DFT results

compound  symmetry  method  remark  result  lab value
rhombohedral Cr₂S₃O₁₂  R-3  PBE+D3  D3 may have made this false  V/N 12.8 Å³/atom  volume 12.30 Å³/atom (diffraction)
kyawthuite (BiSbO₄)  -  optB86b-vdW  -  cell parameter a 12.062 Å; cell parameter along the b axis 4.965 Å; unit-cell edge length c 5.506 Å; ∠(a, c) 106.22 deg  b = 4.889 Å (powder XRD, on the paper's own axes)